Simulation summary

According to r2SCAN, tetragonal tungsten(VI) oxide (P4/ncc) has a volume per atom of 13.6 A^3/atom. When it is measured, the volume is 13.74 Å³/atom (diffraction). According to LDA, ordered Sc0.5In0.5N (C2/m) (+2.25% (001) biaxial strain) has a volume per atom of 12.0 A^3/atom. According to MACE-MPA-0 (machine-learned potential), Y2O3 (P21/m) (-0.75% biaxial strain in the (010) plane) has a volume per atom of 13.9 A^3/atom. In experiments on unstrained Y2O3 (Ia-3), the volume is 14.91 Å³/atom (diffraction). At the PET-MAD-S 1.6+D3(BJ) (machine-learned potential) level, MoSSe (P3m1) shows a volume per atom of 19.2 A^3/atom. According to CHGNet 0.3.0 (machine-learned potential), LaNd3Zr4O14 (R-3m) (-3% biaxial strain in the (11-20) plane) has a volume per atom of 13.9 A^3/atom. At the PBE level, silica (SiO2) (Pna21) shows a volume per atom of 15.6 A^3/atom. Experimentally, SiO2 (P3221) has a volume of 12.56 Å³/atom (diffraction). According to PBE, B20 cobalt monosilicide (P213) has a volume per atom of 10.9 A^3/atom. According to MACE-MPA-0 (machine-learned potential), cubic double perovskite Sr2ZnMoO6 (pressure: 2 GPa) has a volume per atom of 12.8 A^3/atom. In the lab, Sr2ZnMoO6 (I4/m) at ambient pressure shows a volume of 12.46 Å³/atom (diffraction). At the PBEsol level, Cu3PdN (Pm-3m) (+1.5% biaxial strain in the (110) plane) shows a volume per atom of 11.4 A^3/atom. At the PET-MAD-S 1.6 (machine-learned potential) level, In4Ga3AlN8 (P-4) shows a volume per atom of 13.2 A^3/atom. According to PET-OMat-S (machine-learned potential), Mg2Pb4S5Se (P3m1) has a volume per atom of 31.8 A^3/atom. At the PET-OMAD-S+D3(BJ) (machine-learned potential) level, ordered Sn0.5Si0.5C (P63mc) (-2.4% (0001) biaxial strain) shows a volume per atom of 12.3 A^3/atom.